DFT (r2SCAN) predicts that Sr3LaWN5 in P21/c has a volume of 18.2 Å³/atom.
r²SCAN+rVV10 predicts that BBi in P-1 has a volume of 21.9 Å³/atom.
r²SCAN+rVV10 gives AuCuSe in C2/c a volume of 19.6 Å³/atom.
DFT (r2SCAN) predicts that Ir2O3F in P321 has a volume of 10.9 Å³/atom.
DFT (r2SCAN) predicts that RbAgSnBi2 in Pmc21 has a volume of 34.3 Å³/atom.
r²SCAN+rVV10 gives CoW2MgP4 in Pnnm a volume of 15.0 Å³/atom.
DFT (PBEsol) gives Co2Zr6C5N in Pmmm a volume of 12.6 Å³/atom.
DFT (r2SCAN) gives TiRhCu2O6 in P-1 a volume of 10.5 Å³/atom.
r²SCAN+rVV10 predicts that double perovskite CaBa2TeO6 has a volume of 14.7 Å³/atom.
rev-vdW-DF2 predicts that BeBr2 in Pbcm has a volume of 24.7 Å³/atom. In experiments on BeBr2 (Ibam), the volume is 26.77 Å³/atom (diffraction).
DFT (r2SCAN) gives IrScB in C2/m (no spin) a volume of 13.4 Å³/atom.
r²SCAN+rVV10 gives Sn4As2Se in P-1 a volume of 24.9 Å³/atom.
r²SCAN+rVV10 predicts that VNbAl2Te6 in P-1 has a volume of 29.1 Å³/atom.
r²SCAN+rVV10 gives IrSbTe4 in P-3m1 a volume of 27.7 Å³/atom.
HSEsol predicts that CsBPO4F in P3 has a volume of 14.4 Å³/atom.
DFT (r2SCAN) gives AlMn4MgB4 in Pmmm a volume of 10.3 Å³/atom.